DFT results

WTeMo2O12 [Imm2] by DFT-LDA => formation energy -2.04 eV atom⁻¹
orthorhombic Sc2AlN3 [Immm] by HSE06 hybrid DFT => theoretical VBM–CBM gap 1.61 eV
trigonal ordered Sc0.5Ga0.5N [P3m1], in the InGaN2 lattice by HSE06 hybrid DFT => theoretical VBM–CBM gap 2.96 eV
RuBiFe2O6 [R3] by GGA-PBEsol (remark: not the ground state) => formation energy -1.08 eV atom⁻¹
LaAlO3 [Imma] by DFT-LDA => theoretical VBM–CBM gap 3.65 eV; vs experimental value: LaAlO3 (amorphous): band gap = 5.6 eV
beta-Pt2Si, (0001) biaxial strain, ε = -1.2% by MACE-MPA-0 (machine-learned potential) => volume 14.7 Å^3/atom; vs experimental value: unstrained Pt2Si (I4/mmm): volume = 15.49 Å³/atom (diffraction)
InI, freestanding sheet, +1.6% equibiaxial in-plane strain by HSEsol => theoretical VBM–CBM gap 2.58 eV
trigonal Co5Cu [P-3m1] by WC => magnetic moment 1.35 μB/atom